Calculated properties

crystal	symmetry	theory	RPA atomic volume [Å^3/atom]	experimental value
monoclinic Ag₂Se₄ThTl₂	No. 12	the RPA on the volume (on r2SCAN's orbitals)	26.58	-
orthorhombic SiTh	No. 62	the RPA on the volume (on r2SCAN's orbitals)	24.19	volume 24.08 Å³/atom (diffraction)
monoclinic Al₁₁NO₁₅	No. 8	the RPA on the volume (on r2SCAN's orbitals)	9.30	-
tetragonal AlC₂Th₂	No. 139	the RPA on the volume (on r2SCAN's orbitals)	18.65	-
tetragonal Li₂MgO₄Zr	No. 119	the RPA on the volume (on r2SCAN's orbitals)	9.90	-
trigonal In₂Te	No. 164	the RPA on the volume (on r2SCAN's orbitals)	30.67	-
Mg2ZnS3	Cc	the RPA on the volume (on r2SCAN's orbitals)	21.51	-
monoclinic Na₃O₄Sb	No. 13	the RPA on the volume (on PBEsol's orbitals)	12.23	volume 12.21 Å³/atom (diffraction)
NaAsS2	P21/c	the RPA on the volume (on PBEsol's orbitals)	23.04	volume 23.13 Å³/atom (diffraction)
LiCu2	Immm	the RPA on the volume (on r2SCAN's orbitals)	12.07	-
orthorhombic OV	No. 59	the RPA on the volume (on r2SCAN's orbitals)	9.82	OV (Fm-3m): volume 8.74 Å³/atom (diffraction)
K2LiVO4	C2/m	the RPA on the volume (on r2SCAN's orbitals)	15.07	volume 15.24 Å³/atom (diffraction)
monoclinic ordered Mg₀.₅Cd₀.₅Te₀.₂₅Se₀.₇₅	No. 5	the RPA on the volume (on r2SCAN's orbitals)	28.71	-
orthorhombic HfMoSi	No. 62	the RPA on the volume (on r2SCAN's orbitals)	16.36	-
cristobalite-type BPO4	I-4	the RPA on the volume (on r2SCAN's orbitals)	10.43	volume 10.38 Å³/atom (diffraction)
monoclinic ordered AgIn₀.₅Ga₀.₅TeSe	No. 5	the RPA on the volume (on r2SCAN's orbitals)	28.88	-
TaNbC2	R-3m	the RPA on the volume (on r2SCAN's orbitals)	11.08	-
Ca3VO6	R-3	the RPA on the volume (on r2SCAN's orbitals)	13.57	-
tetragonal SiTe₄Zn₂	No. 82	the RPA on the volume (on r2SCAN's orbitals)	29.32	-
cubic B₆Ba	No. 221	the RPA on the volume (on r2SCAN's orbitals)	11.06	volume 11.11 Å³/atom (diffraction)
rhombohedral Li₈O₆Pt	No. 148	the RPA on the volume (on r2SCAN's orbitals)	8.39	-
tetragonal ordered Mg₀.₅Zn₀.₅S	No. 115	the RPA on the volume (on r2SCAN's orbitals)	21.07	-
LiBaBO3	P21/c	the RPA on the volume (on r2SCAN's orbitals)	12.52	volume 12.03 Å³/atom (diffraction)
cubic K₃Sb	No. 225	the RPA on the volume (on r2SCAN's orbitals)	36.90	volume 38.29 Å³/atom (diffraction)